Pb2VO2(SeO3)2Cl (P2_1) | PBE+D3 (remark: D3 may have made this false) | formation energy per atom -1.38 eV per atom
Ti2SnC MAX phase | OFR2 | formation energy per atom -0.82 eV per atom
Ni2MnIn (Fm-3m) | optB86b-vdW | formation energy per atom -0.09 eV per atom [observed: formation enthalpy -98 kJ/mol (give or take 0.021, by direct reaction calorimetry)]
Rb3Ta2AsS11 (Cc) | r2SCAN+D4 | formation energy per atom -0.99 eV per atom
baghdadite (Ca3ZrSi2O9) | HSE06 | formation energy per atom -3.25 eV per atom
HgF (I4/mmm) | r2SCAN+rVV10 | formation energy per atom -1.38 eV per atom [observed: formation enthalpy -246.2 kJ/mol (298 K)]
PbB4O7 (Pmn21) | r2SCANh | formation energy per atom -2.44 eV per atom [observed: formation enthalpy -683 kcal/mol (polycrystal, 298 K, solution calorimetry)]
foordite SnNb2O6 | r2SCAN+rVV10, corrected for spin-orbit coupling | formation energy per atom -2.63 eV per atom
HfAg (P4/nmm) | r2SCAN+rVV10 | formation energy per atom -0.12 eV per atom
elpasolite Cs2AgInCl6 | PBE0 | formation energy per atom -1.55 eV per atom
cubic SiP2 | r2SCAN | formation energy per atom -0.14 eV per atom
Cr2GeC MAX phase (P6_3/mmc) | r2SCAN | formation energy per atom -0.05 eV per atom
Mn3Sn (P6_3/mmc) | OFR2 | formation energy per atom 0.07 eV per atom
half-Heusler ZrNiSn | rVV10 | formation energy per atom -0.64 eV per atom
monazite-(Nd) (NdPO4) | r2SCAN | formation energy per atom -3.26 eV per atom [observed: formation enthalpy -1965 kJ/mol (monazite, powder, 298.15 K, high temperature drop solution calorimetry)]
chalcopyrite AgGaSe2 | BEEF-vdW | formation energy per atom -0.45 eV per atom [observed: formation enthalpy -0.6203 eV/atom (298 K, EMF)]
titanite-type CaSi2O5 | HSE06 | formation energy per atom -2.97 eV per atom [observed: CaSi2O5 (P-1): formation enthalpy -2483 kJ/mol (by high-temperature oxide melt calorimetry)]
B2 TiOs | BEEF-vdW, with its ensemble's spread | formation energy per atom -0.71 eV per atom
Pb3(B3O7)(NO3) (Pnma) | revPBE+D3 (remark: D3 may have made this false) | formation energy per atom -1.56 eV per atom
β-SeCl4 | MS2 | formation energy per atom -0.39 eV per atom [observed: formation enthalpy -188.7 kJ/mol (298 K)]
hexagonal NiS | HSE06+D3 (remark: D3 may have made this false) | formation energy per atom -0.85 eV per atom [observed: formation enthalpy -92.8 kJ/mol (NiAs type, 298 K)]
tetragonal Ru2Ge3 | RPBE | formation energy per atom -0.31 eV per atom
Hf3Ge2 (P4/mbm) | r2SCAN+rVV10, corrected for spin-orbit coupling | formation energy per atom -0.79 eV per atom
RbOs2O6 (Fd-3m) | B3LYP | formation energy per atom -1.26 eV per atom
chalcopyrite MnGeAs2 | revPBE | formation energy per atom -0.01 eV per atom
chalcopyrite CdSnAs2 (I-42d) | optB88-vdW | formation energy per atom -0.12 eV per atom [observed: formation enthalpy -60.7 kJ/mol]
L12 TaRh3 | PBE | formation energy per atom -0.61 eV per atom
Na2Te (Fm-3m) | HSE06 | formation energy per atom -1.05 eV per atom [observed: formation enthalpy -84 kcal/mol, or -1.21 eV/atom (298 K)]
NiNb2O6 (Pbcn) | B3LYP | formation energy per atom -2.65 eV per atom
Li2MoO3(TeO3) (P2_1/c) | SCAN | formation energy per atom -1.96 eV per atom
fluorite-type LuH2 | HSE06 | formation energy per atom -0.72 eV per atom [observed: formation enthalpy -208 kJ/mol]
trirutile MgTa2O6 | HSE06, corrected for spin-orbit coupling | formation energy per atom -2.97 eV per atom